Simulation summary

Rb2LiIrCl6 [I4/m] by r2SCAN meta-GGA (remark: doubtful) => calculated min. direct gap 1.814 eV
MnHfO3 [R-3], on the lattice of MnPtO3 by HSE06 hybrid DFT => calculated min. direct gap 4.769 eV, maximum atom-resolved spin moment 4.341 μB
rocksalt calcium selenide, under uniaxial strain of +1% in the [111] direction by HSE06 hybrid DFT => calculated min. direct gap 4.036 eV [expt.: unstrained CaSe (Fm-3m): smallest direct gap 4.9 eV]
Sc₂InAlN₄ [P2/m] by evGW0@PBEsol => calculated min. direct gap 2.994 eV
HgScOSe [C2/m] by r2SCAN0 => calculated min. direct gap 2.952 eV
InAlN2 [R-3m], at 6 GPa by HSE06 hybrid DFT => calculated min. direct gap 3.776 eV [expt.: Al0.5In0.5N (alloy, wurtzite, P63mc): optical gap 2.56 eV (film, sputtered on sapphire, degenerate n-type 10^20-10^21 cm-3, Burstein-Moss shifted)]
GaAl₇N₈ [P3m1] by TASK => calculated min. direct gap 4.948 eV
Sc₂AlN₃ [Immm] by HSE06 hybrid DFT => calculated min. direct gap 2.891 eV
MgHg₃SeTe₃ [R3m], +1.6% (0001) biaxial strain by HISS => calculated min. direct gap 0.519 eV, E(ε) − E(0) 4.309 meV per atom, average of the two in-plane principal stresses (tension taken as positive) 1.309 GPa
ZnGaAlS₂O₂ [C2], -1% (001) biaxial strain by B1WC => calculated min. direct gap 2.816 eV, E(ε) − E(0) 2.003 meV per atom, average of the two in-plane principal stresses (tension taken as positive) -1.853 GPa
chalcopyrite ZnSnAs2 [I-42d], -0.8% uniaxial strain along [001] by evGW0@r2SCAN => calculated min. direct gap 0.641 eV [expt.: unstrained ZnSnAs2 (chalcopyrite, I-42d): band gap 0.73 eV (at Γ)]
Sr₂Mn₂OSe₂F₂ [I4/mmm] by HISS => calculated min. direct gap 4.028 eV, maximum atom-resolved spin moment 4.295 μB
chalcopyrite AgGaS2 [I-42d] by HSE06 hybrid DFT (remark: doubtful: two programs disagree under PBEsol) => calculated min. direct gap 2.230 eV [expt.: band gap 2.7 eV (chalcopyrite, 298 K)]
LiO [P-62m], +1% uniaxial strain along [1-100] by HSE06 hybrid DFT => calculated min. direct gap 5.100 eV [expt.: unstrained LiO (P63/mmc): optical gap 3.0 eV (powder, 295 K, UV/Vis diffuse reflectance)]
LuVS₄ [C2/c], at the lattice parameters of LuNbS₄ by HSE06 hybrid DFT => calculated min. direct gap 0.778 eV
In₂ScAlAs₄ [R3m] by HSE06 hybrid DFT => calculated min. direct gap 1.471 eV, harmonic average of the effective mass of holes over crystal directions 0.299 m_e
Al₄InP₃Se₃ [Pmm2], at the lattice parameters of Al₄GaP₃Se₃ by HSE06 hybrid DFT => calculated min. direct gap 2.014 eV
Mg₂ZnO₃ [I4/mmm], under uniaxial strain of -0.8% in the [001] direction by HSEsol => calculated min. direct gap 5.130 eV
GaAl₂N₃ [Immm] by DSH => calculated min. direct gap 4.867 eV [expt.: GaAl2N3 (alloy, P63mc): band gap 4.87 eV (film, optical transmittance and reflectance)]
Ge₅STe₄ [C2/m] by HSE06 hybrid DFT => calculated min. direct gap 0.513 eV
YScAu2O6 [P2/m] by evGW0@r2SCAN => calculated min. direct gap 2.444 eV
KNa₂BiBr₆ [R3] by HISS => calculated min. direct gap 4.930 eV, G_VRH 5.75 GPa, modulus of elasticity (Hill average) 15.31 GPa, elastic stiffness coefficient c11 22.81 GPa, elastic stiffness coefficient c12 12.71 GPa, elastic stiffness coefficient c13 11.19 GPa
Mg₄SSe₃ [I4̄2m] by HSE06 hybrid DFT => calculated min. direct gap 3.761 eV
CsSnH [P2₁/m] by HISS+SOC => calculated min. direct gap 1.259 eV, harmonic average of the effective mass of holes over crystal directions 1.172 m_e
BN (boron nitride) [Fmm2], at 1 GPa by rev-vdW-DF2 => calculated min. direct gap 4.497 eV [expt.: BN (hexagonal (h-BN), P63/mmc): smallest direct gap 6.45 eV (film, doped, 300 K, photocurrent excitation spectroscopy)]
CsBH₄ (cesium borohydride) [F4̄3m] by HSE06 hybrid DFT => calculated min. direct gap 6.942 eV
ScB₄N₅ [I4̄m2] by HSE06 hybrid DFT => calculated min. direct gap 2.160 eV
CaIn₂S₃O [Cm], at the lattice parameters of CaBi₂S₃O by DD-RSH-CAM => calculated min. direct gap 2.782 eV
K2HgSnSe4 [I-42m], at 4 GPa by HSE06 hybrid DFT => calculated min. direct gap 2.544 eV
K₂LiSb [R3m] by DFT (PBEsol) (remark: doubtful: two programs disagree under PBEsol) => calculated min. direct gap 0.727 eV
BaSbO3 [R-3], on the lattice of BaBiO3 by HSE12s => calculated min. direct gap 2.802 eV [expt.: unstrained BaSbO3 (breathing-distorted cubic perovskite, Fm-3m): smallest direct gap 2.54 eV (powder, 300 K, diffuse reflectance spectroscopy)]
Li2BaSe2 [P-3m1], on the lattice of Li2SrSe2 by DD-PBE0 => calculated min. direct gap 4.021 eV